DFT results

VS (space group Pnma), (110) surface, 5.5 Å film / DFT-PBEsol / magnetic moment per atom 0.2 Bohr magnetons per atom
Pt5Ni4Cu (space group P4/mmm) / r2SCAN+rVV10 / magnetic moment per atom 0.5 Bohr magnetons per atom
Mn₂FeGa (space group Fm3̄m) / DFT-r2SCAN / magnetic moment per atom 1.9 Bohr magnetons per atom [measured: Mn2FeGa (tetragonal Heusler (D0_22-type), I4/mmm): saturation moment per atom = 0.1775 μB (5 K, magnetometry)]
(112̄0)-oriented MgSnCoF₆ surface (space group P312), 8.0 Å film / DFT-r2SCAN / magnetic moment per atom 0.3 Bohr magnetons per atom
Sc2Mn2CSi2 (space group I4/mmm), (100) surface, 3.8 Å film / DFT-r2SCAN / magnetic moment per atom 1.1 Bohr magnetons per atom
ScMnSi (space group P4/nmm) / TM / magnetic moment per atom 0.7 Bohr magnetons per atom
Cs2KCrBr6 (space group Fm-3m) / DFT-PBEsol / magnetic moment per atom 0.3 Bohr magnetons per atom
(100)-oriented Hf₄Fe surface (space group I4/m), 11.5 Å film / MGGAC / magnetic moment per atom 0.1 Bohr magnetons per atom
(110)-oriented Ru₂CoNi₂Al₅ surface (space group P4/mmm), 8.3 Å film / DFT-r2SCAN / magnetic moment per atom 0.0 Bohr magnetons per atom
Sc3Ir2Co (space group P-3m1), (10-10) surface, 11.6 Å film / DFT-r2SCAN / magnetic moment per atom 0.2 Bohr magnetons per atom
ordered Hf₀.₅Ti₀.₅VSe₄ (space group C2/m), two-dimensional crystal, 1 layer / DFT-r2SCAN / magnetic moment per atom 0.2 Bohr magnetons per atom
(101̄0)-oriented TiMnGaC surface (space group P6₃mc), 10.2 Å film / DFT-PBEsol (remark: doubtful) / magnetic moment per atom 0.2 Bohr magnetons per atom
FrMnBr3 (space group P63/mmc), (10-10) surface, 19.8 Å film / DFT-r2SCAN (remark: not the ground state) / magnetic moment per atom 1.0 Bohr magnetons per atom
(001)-oriented orthorhombic YNiO₃ perovskite surface, 10.3 Å film / DFT-r2SCAN / magnetic moment per atom 0.2 Bohr magnetons per atom
Ir₂Co₂NiAl₅, thin film exposing the (110) face, about 8 Å thick ({101} on the underlying tetragonal axes), with Ag for the outermost Al / DFT-r2SCAN / magnetic moment per atom 0.2 Bohr magnetons per atom
V₃SnSe₈ (space group P3̄m1) / HSE06+D3(BJ) / magnetic moment per atom 0.3 Bohr magnetons per atom
GdCuO₂ (space group R3̄m) / PBEsol+SOC / magnetic moment per atom 1.7 Bohr magnetons per atom
ordered Ba₀.₅Sr₀.₅RuO₃ (space group I4̄2m) / DFT-PBEsol / magnetic moment per atom 0.3 Bohr magnetons per atom
Ti5MnIr6 (space group P2/m), (001) surface, 6.6 Å film / DFT-r2SCAN (remark: not the ground state) / magnetic moment per atom 0.3 Bohr magnetons per atom
GdTiO₃ (space group Pnma) / OFR2 (remark: doubtful) / magnetic moment per atom 1.2 Bohr magnetons per atom [measured: saturation moment per atom = 1.16 μB (at high field, magnetization)]
SrCo₂O₃ (space group Cmmm) / DFT-r2SCAN / magnetic moment per atom 0.4 Bohr magnetons per atom
CoRh₃Ni₄Cu₆ (space group Pm) / DFT-PBEsol / magnetic moment per atom 0.4 Bohr magnetons per atom
TlFeBr3 (space group Pnma), (001) surface, 22.6 Å film / optPBE-vdW / magnetic moment per atom 0.8 Bohr magnetons per atom
Pd₇Ni₅ (space group C2/m) / DFT-r2SCAN / magnetic moment per atom 0.6 Bohr magnetons per atom
perovskite InCrO₃ / vdW-DF2 (remark: not the ground state) / magnetic moment per atom 0.6 Bohr magnetons per atom
(001)-oriented Rb₂CoF₄ surface (space group I4/mmm), 6.8 Å film / DFT-HSE06 / magnetic moment per atom 0.4 Bohr magnetons per atom
(101)-oriented FeBi₂ surface (space group I4/mcm), 8.7 Å film / DFT-r2SCAN / magnetic moment per atom 0.9 Bohr magnetons per atom
Fe2Pt3Ni4 (space group C2/m) / DFT-PBEsol / magnetic moment per atom 1.0 Bohr magnetons per atom
IrRh2Co4 (space group C2/m), (100) surface, 8.5 Å film / HSE12s / magnetic moment per atom 1.6 Bohr magnetons per atom
(010)-oriented Pt₃Ni₂Al surface (space group Cmmm), 11.6 Å film / DFT-r2SCAN / magnetic moment per atom 0.4 Bohr magnetons per atom
(110)-oriented MnFe₃Ni surface (space group I4mm), 9.8 Å film / DFT-r2SCAN / magnetic moment per atom 2.6 Bohr magnetons per atom
(100)-oriented Na₃CrO₄ surface (space group I4̄2m), 7.5 Å film / r2SCAN+rVV10 / magnetic moment per atom 0.1 Bohr magnetons per atom